First-principles data

Mg2Mn2S3Se (R3m, No. 160)
functional: LDA+U
remark: not the ground state
largest spin moment on one atom: 4.523 μB

Na2AuCoO4 (Cm), +1.5% biaxial strain in the (100) plane
functional: AM05+U
largest spin moment on one atom: 1.718 μB

CoPtF6 (R-3), at 3 GPa
functional: SCAN+rVV10
largest spin moment on one atom: 2.736 μB

Sr2MnSnO6 (I4/m)
functional: r²SCAN+rVV10
largest spin moment on one atom: 2.612 μB

Ba2RuInO6 (Fm-3m, No. 225)
functional: r²SCAN
remark: not the ground state
largest spin moment on one atom: 1.759 μB

TiWS2Te2 (P-6m2, No. 187), -2% uniaxial strain parallel to [11-20]
functional: r²SCAN+rVV10
largest spin moment on one atom: 0.101 μB
energy relative to the unstrained cell: 3.225 meV/atom
uniaxial stress, positive in tension: -2.449 GPa

Sc2V2O7 (C2/m, No. 12)
functional: PBEsol
largest spin moment on one atom: 0.770 μB

CaMnS2O8 (C2/m, No. 12)
functional: r²SCAN
largest spin moment on one atom: 4.388 μB

CuSeO3 (P-1, No. 2), external pressure of 4 GPa
functional: HSE06+D3(BJ)
remark: not the ground state
largest spin moment on one atom: 0.756 μB
observed: CuSeO3 (monoclinic, P21/c) at ambient pressure: ordered moment 0.46 μB (for Cu, 1.5 K, neutron diffraction)

CoPt3O6 (Cmmm, No. 65), external pressure of 4 GPa
functional: AM05+U+SOC
remark: not the ground state
largest spin moment on one atom: 2.771 μB
largest orbital moment on one atom, in size: 0.253 μB

YVOSe2 (C2/m, No. 12)
functional: HISS
largest spin moment on one atom: 1.946 μB

LiRuF6 (P312)
functional: r²SCAN-L
largest spin moment on one atom: 2.082 μB